{"formula": "NiFe", "sg": "Pm-3m, No. 221", "xc": "r2SCAN", "remark": "doubtful", "avg. Fermi velocity vF [10⁵ m/s]": 2.875}
{"formula": "TaNbN2", "sg": "P-3m1, No. 164", "case": "+1.5% biaxial strain in the (11-20) plane, other dimensions held", "xc": "MS-B86bl", "remark": "doubtful", "avg. Fermi velocity vF [10⁵ m/s]": 4.467}
{"formula": "CrNi3", "sg": "Pmmm, No. 47", "case": "+1% biaxial strain in the (001) plane", "xc": "optB86b-vdW", "avg. Fermi velocity vF [10⁵ m/s]": 2.425, "highest spin moment of any atom [μB]": 0.000}
{"formula": "PdS (palladium(II) sulfide)", "sg": "P63/mmc, No. 194", "case": "-2% biaxial strain in the (0001) plane", "xc": "r2SCAN", "remark": "doubtful", "avg. Fermi velocity vF [10⁵ m/s]": 3.357}
{"formula": "PdNiAuIn", "sg": "Pmmm", "xc": "PBEsol", "remark": "doubtful", "avg. Fermi velocity vF [10⁵ m/s]": 4.161}
{"formula": "BaIr", "sg": "Cmcm, No. 63", "xc": "HSE06", "remark": "doubtful", "avg. Fermi velocity vF [10⁵ m/s]": 5.556}
{"formula": "Co2FeSi", "sg": "Fm-3m", "xc": "WC", "avg. Fermi velocity vF [10⁵ m/s]": 2.117, "spin polarisation in the vicinity of the Fermi level [%]": -69.77, "highest spin moment of any atom [μB]": 2.641, "measured": "ordered moment = 2.6 μB (L2_1 full Heusler, for Fe, 300 K, XMCD at L2)"}
{"formula": "TaSn", "sg": "P63/mmc, No. 194", "xc": "LDA", "remark": "doubtful", "avg. Fermi velocity vF [10⁵ m/s]": 2.835}
{"formula": "TiMoRu2", "sg": "P4/mmm, No. 123", "xc": "LDA", "avg. Fermi velocity vF [10⁵ m/s]": 4.186}
{"formula": "NbN (niobium mononitride)", "sg": "Fm-3m, No. 225", "case": "on the lattice of HfN", "xc": "MS-B86bl", "avg. Fermi velocity vF [10⁵ m/s]": 8.314}
{"formula": "HfAuCuIn", "sg": "F-43m, No. 216", "xc": "PBEsol", "remark": "doubtful", "avg. Fermi velocity vF [10⁵ m/s]": 6.986}
{"formula": "AgCuAuSn", "sg": "Pmmm, No. 47", "xc": "HSE06", "remark": "doubtful", "avg. Fermi velocity vF [10⁵ m/s]": 12.87}
{"formula": "CeSn", "sg": "Cmcm, No. 63", "case": "on the lattice of CeGa", "xc": "PBEsol", "avg. Fermi velocity vF [10⁵ m/s]": 0.774, "spin polarisation in the vicinity of the Fermi level [%]": 49.14, "highest spin moment of any atom [μB]": 0.335}
{"formula": "Fe3Ni", "sg": "R-3m, No. 166", "xc": "PBEsol", "avg. Fermi velocity vF [10⁵ m/s]": 2.974, "spin polarisation in the vicinity of the Fermi level [%]": -42.11, "G_Hill [GPa]": 79.84, "VRH-averaged elastic modulus E [GPa]": 210.0, "elastic stiffness constant C11 [GPa]": 345.7, "elastic stiffness constant C12 [GPa]": 160.5}
{"formula": "α-titanium", "sg": "P63/mmc, No. 194", "case": "+4.5% shear strain between [0001] and [11-20]", "xc": "rSCAN", "avg. Fermi velocity vF [10⁵ m/s]": 2.939, "strain energy Es [meV per atom]": 5.831, "shear stress component [GPa]": 2.241}
{"formula": "SiPd2", "sg": "I4/mmm", "case": "+3.38% shear strain between [100] and [001]", "xc": "LDA", "remark": "doubtful", "avg. Fermi velocity vF [10⁵ m/s]": 7.642}